Computed values

SevenNet-l3i5 (machine-learned potential) predicts that Ta₂W₂Mo (I4mm, no. 107) has a shear modulus (VRH average) of 62.10 GPa, an E_Hill of 172.5 GPa, an elastic constant C11 of 333.4 GPa, an elastic constant C12 of 223.6 GPa, an elastic constant C13 of 221.1 GPa and an elastic constant C33 of 335.9 GPa.
SOGGA gives AlB2-type zirconium diboride (P6/mmm, no. 191) ([112̄0]–[11̄00] shear strain: +4.5%) (remark: without LO-TO splitting) a highest Γ-point phonon frequency of 853 cm^-1.
r²SCAN+D3(BJ) gives ZrSn2S2Se4 (P3m1) (+2.4% uniaxial strain along [0001]) a strain energy per atom of 1.165 meV per atom and an applied uniaxial stress (σ > 0 for tension) of 0.597 GPa.
r²SCAN predicts that InGaAl2N3As (Pm) has a ΔEf of -0.46 eV/atom.
r²SCAN predicts that NbNi (P4/nmm, no. 129) has a calculated Eg of 0.00 eV.
r²SCAN predicts that BaK₂HfSe₃S (P1, no. 1) has a ΔEf of -1.76 eV/atom.
GGA-PBEsol gives NaVI₃ (P6₃/mmc, no. 194) (remark: not the ground state) a ΔEf of -0.80 eV/atom.
optB88-vdW predicts that Zr₅Te (Cmmm, no. 65) (at 8 GPa) has a near-Fermi-level density of states (DOS, window half-width ≈ 0.2 eV) of 1.170 states/eV per atom.
r²SCAN gives anti-NiAs-type niobium nitride (at 5 GPa) an average volume per atom of 10.5 Å³/atom. As measured, NbN (P63/mmc) at ambient pressure has a volume of 10.55 Å³/atom (diffraction).
LDA predicts that Sr₃Ga₂SnGe (Imm2, no. 44) (remark: doubtful: it includes the strain energy of another functional's geometry) has a ΔEf of -0.63 eV/atom.
MS1 gives Ta₃MnRh₄ (I4/mmm, no. 139) a near-Fermi-level density of states (DOS, window half-width ≈ 0.2 eV) of 0.699 states/eV per atom, a spin polarization ratio near the Fermi energy of -12.07 % and a maximum site-projected spin moment of 3.574 Bohr magnetons.
GGA-PBEsol predicts that La₂PtZnN (P4/mmm, no. 123) has a near-Fermi-level density of states (DOS, window half-width ≈ 0.2 eV) of 0.508 states/eV per atom, a shear modulus (VRH average) of 45.95 GPa, an E_Hill of 119.7 GPa, an elastic constant C11 of 175.5 GPa, an elastic constant C12 of 62.67 GPa and an elastic constant C13 of 65.55 GPa.
ωB97X predicts that wurtzite magnesium selenide (uniaxially strained by +2.25% along [11̄00], zero transverse strain) has a calculated Eg (direct) of 7.850 eV. Experiment gives unstrained MgSe (zincblende, F-43m) a band gap of 4.0 eV.
vdW-DF3-opt1 gives Ti2HfGa5 (I4mm) a calculated Eg of 0.00 eV.
HISS+SOC predicts that Ga₃Al₂AsN₂P₂ (Cm, no. 8) has a calculated Eg of 0.65 eV.
TM gives Mn₂OsSn (F4̄3m, no. 216) a ΔEf of 0.13 eV/atom.